DFT results

At the DFT-LDA level, Al3AsSb2 in Imm2 (+1.6% biaxial strain in the (001) plane) shows a lowest zone-center optical phonon frequency (negative if imaginary) of 65.54 1/cm.
According to AM05, rhombohedral InSc3N4 in R-3m has a calculated direct gap Eg,dir of 1.573 eV.
At the HSE06@PBE level, a 2D sheet of LuYCl6 (biaxially strained in plane by +0.75%) shows a calculated direct gap Eg,dir of 6.922 eV.
According to GGA-PBEsol, tetragonal BiPb2AsO6 in P4/mmm has a volume of 14.3 A^3/atom.
At the HSE06@PBE level, h-magnesium monoxide shows a calculated direct gap Eg,dir of 4.867 eV. As measured, MgO (rock-salt, Fm-3m) has a band gap of 8.0 eV (approximate value).
According to PET-OMAD-S (machine-learned potential), rhombohedral dicopper oxide in R-3m (+2.4% strain along the [1-100] axis, no transverse cell relaxation) (remark: doubtful: it relaxed to a cell whose proportions differ from the given one's by over 8%; without LO-TO splitting) has a top zone-centre optical mode of 668 1/cm. In experiments on unstrained Cu2O (cuprite, Pn-3m), the highest zone-centre phonon is 605 cm⁻¹ (single crystal, infrared reflectance with Kramers-Kronig transformation).
According to r²SCAN+D3(BJ), hexagonal GaBNAs in P-6m2 has a lattice parameter a of 3.267 Å, a cell length c of 7.573 Å, a mass density of 4.019 g/cm^3, a mean distance to the closest neighbouring atom of 1.886 Å, a shortest B–X distance (X in the first shell) of 1.886 Å and a maximum distance from B to its first-shell neighbors of 1.886 Å.
At the MS2 level, a 2D sheet of Bi3SbTe6 shows a VBM depth below vacuum of 5.30 eV.
At the GGA-PBEsol level, BeCdSeTe in P3m1 (remark: doubtful) shows a static dielectric constant of 9.6.
At the LAK level, hexagonal Ni2PtFe in P-6m2 (uniaxially strained by +2.4% along [1-100]) shows a DOS near EF (about ±0.2 eV) of 1.160 states/eV per atom, a ⟨vF⟩ of 2.923 10⁵ m/s, a degree of spin polarisation around EF of -73.89 % and a maximum site-projected spin moment of 3.100 μ_B.
At the GGA-PBEsol level, monoclinic Al2Y5LaO12 in Cm (shear strain of +2.25% between the [001] and [010] directions) shows a strain energy of 1.168 meV atom⁻¹ and a τ_shear of 1.250 GPa.
According to DFT-LDA, CoNiSi2 in P21 (+3% uniaxial strain along [001]) has a DOS near EF (about ±0.2 eV) of 0.407 states/eV per atom.
According to GGA-PBE, trigonal AlInSb2 in P3m1 (-1.2% equibiaxial strain in (0001)) has an εzz (z normal to the (0001) plane) of 0.567 %.
According to r²SCAN, Fe4AsP in P21/m (spins ferromagnetic) (remark: doubtful: it includes the strain energy of another functional's geometry) has a formation enthalpy of -0.08 eV atom⁻¹.
At the WC level, cuprite-type argentous oxide in Pn-3m (remark: without LO-TO splitting) shows a top zone-centre optical mode of 568 1/cm. Measurements on it find a highest zone-centre phonon of 540 cm⁻¹ (powder, 300 K, far-infrared absorption).
At the DFT-LDA level, tetragonal NbVBa2O6 in P4/mmm (remark: doubtful: it includes the strain energy of another functional's geometry) shows a formation enthalpy of -3.18 eV atom⁻¹.